Calculated properties

PBEsol predicts that orthorhombic ordered PtGe₀.₅Si₀.₅ [Pmc2₁, orthorhombic] (-1% (001) biaxial strain) has a D(E) averaged from about 0.2 eV below to about 0.2 eV above EF of 0.231 states/eV per atom, an elastic strain energy of 2.530 meV/atom and a mean biaxial stress (tension positive) of -2.596 GPa.
PBEsol predicts that cubic SnMn₃C [Pm3̄m, cubic] (-2% (001) biaxial strain) has a D(E) averaged from about 0.2 eV below to about 0.2 eV above EF of 0.757 states/eV per atom, a spin polarisation near the Fermi level of -37.87 % and a highest spin magnetic moment among all atomic sites of 1.098 μB. In experiments on unstrained SnMn3C (cubic antiperovskite, Pm-3m), the ordered moment is 2.4 μB (powder, for Mn, neutron diffraction).
RPBE predicts that tetragonal Sn₂Ag₃Cu₃ [P4mm, tetragonal] (at 5 GPa) has a D(E) averaged from about 0.2 eV below to about 0.2 eV above EF of 0.293 states/eV per atom.
LDA predicts that monoclinic ordered Hf₀.₅Zr₀.₂₅Ti₀.₂₅Si [Pm, monoclinic] (+4.5% (001) biaxial strain) has a D(E) averaged from about 0.2 eV below to about 0.2 eV above EF of 0.310 states/eV per atom.
r2SCAN predicts that monoclinic Fe₃OsB₄ [Pm, monoclinic] has a D(E) averaged from about 0.2 eV below to about 0.2 eV above EF of 0.526 states/eV per atom, a spin polarisation near the Fermi level of -57.18 % and a highest spin magnetic moment among all atomic sites of 2.284 μB.
LDA predicts that a nanosheet of ordered ZrTe₁.₅Se₀.₅ has a D(E) averaged from about 0.2 eV below to about 0.2 eV above EF of 0.230 states/eV per atom.
LDA gives monoclinic Ga₈PdNa [C2/m, monoclinic] (remark: doubtful) a D(E) averaged from about 0.2 eV below to about 0.2 eV above EF of 0.297 states/eV per atom.
LDA gives trigonal AlIn₂AsSb₂ [P3m1, trigonal] (at the lattice parameters of Ga₂AlAsSb₂) a D(E) averaged from about 0.2 eV below to about 0.2 eV above EF of 0.035 states/eV per atom.
LDA gives InAl3Sb4 [Pmm2] a D(E) averaged from about 0.2 eV below to about 0.2 eV above EF of 0.619 states/eV per atom.
LDA gives rhombohedral ordered Zr₀.₅Ti₀.₅Ge [R3̄m, rhombohedral] a D(E) averaged from about 0.2 eV below to about 0.2 eV above EF of 0.268 states/eV per atom.
PBEsol predicts that orthorhombic AlGaCu [Fmmm, orthorhombic] has a D(E) averaged from about 0.2 eV below to about 0.2 eV above EF of 0.339 states/eV per atom.
PBE gives tetragonal ZnCuPb₂O₄ [P4/mmm, tetragonal] a D(E) averaged from about 0.2 eV below to about 0.2 eV above EF of 0.105 states/eV per atom.